Computed values

revPBE run on Ti2MnOs (Fm-3m) finished: calculated energy band gap = 0.00 eV
PW91 run on orthorhombic Sc3AlGaN5 (#44), (010) plane strained biaxially by +2.25%, remaining dimensions unchanged finished: calculated energy band gap = 0.84 eV
GGA-PBEsol run on Sn2GeSiO8 (P2/m), +4.5% biaxial strain in the (001) plane finished: calculated energy band gap = 0.97 eV
r²SCAN run on rhombohedral LaIr3 (#166) finished: calculated energy band gap = 0.00 eV; vs experiment: band gap = 0 eV (a metal, no gap)
PBE0 run on GaS, 2D slab, biaxial strain ε_∥ = +3.6% finished: calculated energy band gap = 2.97 eV
LDA run on hexagonal Cu3Sn (#194), -1% isotropic strain within the (0001) plane finished: calculated energy band gap = 0.00 eV; vs experiment: unstrained Cu3Sn (Cmcm): band gap = 0 eV (metallic, no gap)
LDA run on α-Nb2C (#62), +2.25% isotropic strain within the (001) plane finished: calculated energy band gap = 0.00 eV; vs experiment: unstrained NbC0.5 (alloy, orthorhombic): band gap = 0 eV (a metal, no gap)
optB86b-vdW run on hexagonal WCrS4 (#187) (remark: doubtful: the gap is so narrow that the bands may be crossed or inverted) finished: calculated energy band gap = 0.11 eV
HSE run on hexagonal TiSTe (#187) finished: calculated energy band gap = 0.00 eV
LDA run on hexagonal Ti3Pb (#194) finished: calculated energy band gap = 0.00 eV
GW (G0W0@PBE) run on tetragonal CaZrO3 (#99) finished: calculated energy band gap = 5.01 eV
r²SCAN run on tetragonal MgCu2Se2 (#115) (remark: doubtful: the gap is so narrow that the bands may be crossed or inverted) finished: calculated energy band gap = 0.13 eV
HSE06@PBE run on rhombohedral Ge5SiN8 (#166), under uniaxial strain of -2.4% in the [1-100] direction finished: calculated energy band gap = 3.20 eV
GW (G0W0@LDA) run on cubic PbTiO3 (#221), at 3 GPa finished: calculated energy band gap = 2.80 eV
HSEsol run on orthorhombic BaCaRu2O6 (#44) finished: calculated energy band gap = 0.00 eV
LDA run on rhombohedral CuAl3 (#166) finished: calculated energy band gap = 0.00 eV
LDA run on orthorhombic NbAg (#65) finished: calculated energy band gap = 0.00 eV
rev-vdW-DF2 run on rhombohedral MnNiTe2 (#160) finished: calculated energy band gap = 0.00 eV
r²SCAN run on TiTaSiGe (Pmm2), +1% uniaxial strain along [010] finished: calculated energy band gap = 0.00 eV
HSE03 run on Sn2Ge2S4TeSe3, 2D slab, biaxial strain ε_∥ = -1.6% (remark: doubtful: the step to a band edge, which was taken from another method's bands, may not hold here) finished: calculated energy band gap = 0.00 eV
HSE06@PBE run on cubic Na4H3F (#221), under uniaxial strain of +1% in the [110] direction finished: calculated energy band gap = 4.93 eV
r²SCAN run on rhombohedral AgLiTa2O6 (#146) finished: calculated energy band gap = 2.52 eV
PBE0@PBE run on monoclinic W2S3Se (#6) finished: calculated energy band gap = 2.02 eV
GGA-PBEsol run on monoclinic AuSbS2 (#12), at 4 GPa (remark: doubtful) finished: calculated energy band gap = 0.00 eV
WC run on tetragonal Pb2HfSnO6 (#123), at 5 GPa finished: calculated energy band gap = 2.40 eV
LDA+SOC run on MoSSe (P-6m2) finished: calculated energy band gap = 0.62 eV; vs experiment: MoSSe (P3m1): optical gap = 1.68 eV (film, 1 layer, photoluminescence)
GGA-PBEsol run on BaZrGe2 (Pmn21), -2% uniaxial strain along [010] finished: calculated energy band gap = 0.00 eV
GGA-PBEsol run on rhombohedral Ta3W2C5 (#166), -1.5% isotropic strain within the (0001) plane finished: calculated energy band gap = 0.00 eV
HSEsol run on tetragonal Pb2ZrTiO6 (#107), -1% isotropic strain within the (100) plane finished: calculated energy band gap = 3.66 eV
HSE run on MnI2, 2D slab finished: calculated energy band gap = 3.35 eV
RPBE run on BaAl4 (I4/mmm) finished: calculated energy band gap = 0.00 eV
GGA-PBE run on rhombohedral Ni4FeRu3 (#166), at 5 GPa finished: calculated energy band gap = 0.00 eV